{"formula": "Th₂HfSnC₂", "sg": "P6₃/mmc", "xc": "PBEsol", "K_0 [GPa]": 115}
{"formula": "Al2O3", "sg": "R-3", "xc": "r2SCAN", "K_0 [GPa]": 191, "measured": "Al2O3 (phase not stated): bulk modulus 252.1 GPa (adiabatic, ultrasonic)"}
{"formula": "Th₂TiO₆", "sg": "C2/c", "xc": "r2SCAN", "K_0 [GPa]": 158}
{"formula": "Zn₂SbI", "sg": "I4̄2d", "xc": "r²SCAN+rVV10", "K_0 [GPa]": 35}
{"formula": "Cd3Al2Si3O12", "sg": "Ia-3d", "xc": "r2SCAN", "K_0 [GPa]": 181}
{"formula": "half-Heusler LiBeN", "xc": "r2SCAN", "K_0 [GPa]": 165}
{"formula": "AcScS₃", "sg": "Pnma", "xc": "r²SCAN+rVV10", "K_0 [GPa]": 80}
{"formula": "Rb₃GdSc₂O₆", "sg": "P6₃/mcm", "xc": "r2SCAN", "K_0 [GPa]": 97}
{"formula": "YScCu₂", "sg": "Fm3̄m", "xc": "r2SCAN", "K_0 [GPa]": 84}
{"formula": "Rb₃Nb₈O₁₂", "sg": "I4/mmm", "xc": "PBEsol", "K_0 [GPa]": 100}
{"formula": "LiRh₃Ga₂", "sg": "P3̄m1", "xc": "r2SCAN", "K_0 [GPa]": 181}
{"formula": "Cm3NbO7", "sg": "C2221", "xc": "r2SCAN", "K_0 [GPa]": 138}
{"formula": "inverse spinel Mg₂TiO₄", "sg": "Imma", "xc": "r2SCAN", "K_0 [GPa]": 160, "measured": "Mg2TiO4 (cubic inverse spinel, Fd-3m): bulk modulus 148 GPa (powder, 300 K, high-pressure XRD)"}
{"formula": "Pd5GaAs", "sg": "P4/mmm", "xc": "r2SCAN", "K_0 [GPa]": 169}
{"formula": "V₅Ni₂Ru", "sg": "P4/mmm", "xc": "r2SCAN", "K_0 [GPa]": 208}
{"formula": "GaAl₆Sb₇", "sg": "P6₃", "xc": "r²SCAN+rVV10", "K_0 [GPa]": 57}